Computed values

ZnMn2Ti3(PO4)6 in R3 by hybrid DFT (HSE06) -> calculated minimum direct band gap 3.69 eV, ρ_calc 3.33 g/cm³, decomposition energy ΔEd (compound minus competing phases) 18 meV per atom
ordered Mg0.25Zn0.75O in #8 by hybrid DFT (HSE06) -> calculated minimum direct band gap 3.08 eV; vs experimental value: Mg0.25Zn0.75O (alloy, P63mc): band gap 3.83 eV (film, optical absorption)
Cs3Mg2H7 in #139 by hybrid DFT (HSE06) -> calculated minimum direct band gap 4.45 eV
cupromolybdite (Cu3Mo2O9) by r²SCAN+U -> calculated minimum direct band gap 2.13 eV
rock salt SnTe in #225 by hybrid DFT (HSE06) -> calculated minimum direct band gap 0.17 eV; vs experimental value: band gap 0.18 eV (rock salt)
TlScS2 in #194 by hybrid DFT (HSE06) -> calculated minimum direct band gap 2.68 eV
YIn3Se6 in R3 by hybrid DFT (HSE06) -> calculated minimum direct band gap 1.19 eV
ZrMoO5 in #15 by hybrid DFT (HSE06) -> calculated minimum direct band gap 3.61 eV, calculated Eg (with SOC) 3.57 eV
SnGeSe2 in Pmc21 by hybrid DFT (HSE06) -> calculated minimum direct band gap 1.43 eV, calculated Eg (with SOC) 1.02 eV
scheelite HfGeO4 by hybrid DFT (HSE06) -> calculated minimum direct band gap 6.36 eV, calculated Eg (with SOC) 6.20 eV
ordered Mg0.5Zn0.5Se in #122 by hybrid DFT (HSE06) -> calculated minimum direct band gap 3.01 eV
anti-K2NiF4-type Ba4Bi2O by hybrid DFT (HSE06) -> calculated minimum direct band gap 1.05 eV
Cu2InBS4 in #121 by hybrid DFT (HSE06) -> calculated minimum direct band gap 1.40 eV
CuSbS in #62 by hybrid DFT (HSE06) -> calculated minimum direct band gap 0.65 eV
RbK2Ag3P2 in #166 by hybrid DFT (HSE06) -> calculated minimum direct band gap 1.70 eV, calculated Eg (with SOC) 1.67 eV
CaSb2Te4 in P-1 by r²SCAN+rVV10 -> calculated minimum direct band gap 0.34 eV
Ge3As2Te6 in #166 by hybrid DFT (HSE06) -> calculated minimum direct band gap 0.53 eV, calculated Eg (with SOC) 0.27 eV
SrTe3O8 in #84 by hybrid DFT (HSE06) -> calculated minimum direct band gap 3.76 eV
beta-Y2Si2O7 in #12 by hybrid DFT (HSE06) -> calculated minimum direct band gap 6.62 eV
ZnBeSn2N4 in I-4 by hybrid DFT (HSE06) -> calculated minimum direct band gap 1.71 eV
Li2Cd3O4 in #12 by hybrid DFT (HSE06) -> calculated minimum direct band gap 1.94 eV
MgMnTe2 in I-42d by hybrid DFT (HSE06) -> calculated minimum direct band gap 3.32 eV
Ba2Bi2O5 in #14 by hybrid DFT (HSE06) -> calculated minimum direct band gap 3.00 eV
Be2C in #225 by hybrid DFT (HSE06) -> calculated minimum direct band gap 5.14 eV
Pb2O3 in #14 by r²SCAN+rVV10 -> calculated minimum direct band gap 1.53 eV
MgTi2(PO4)3 in #167 by hybrid DFT (HSE06) -> calculated minimum direct band gap 0.48 eV, ρ_calc 3.08 g/cm³, decomposition energy ΔEd (compound minus competing phases) 8 meV per atom
AgMgGaSe3 in Cm by hybrid DFT (HSE06) -> calculated minimum direct band gap 1.36 eV, calculated Eg (with SOC) 1.29 eV
W2TeSe3 in P3m1 by hybrid DFT (HSE06) -> calculated minimum direct band gap 1.47 eV, calculated Eg (with SOC) 1.18 eV
BaTe2O6 in #63 by hybrid DFT (HSE06) -> calculated minimum direct band gap 3.96 eV
KCuZnTe2 in #119 by hybrid DFT (HSE06) -> calculated minimum direct band gap 2.04 eV, calculated Eg (with SOC) 1.73 eV
AlGeTe3 in #148 by hybrid DFT (HSE06) -> calculated minimum direct band gap 1.83 eV
SrLa2Te4 in I-42d by hybrid DFT (HSE06) -> calculated minimum direct band gap 1.90 eV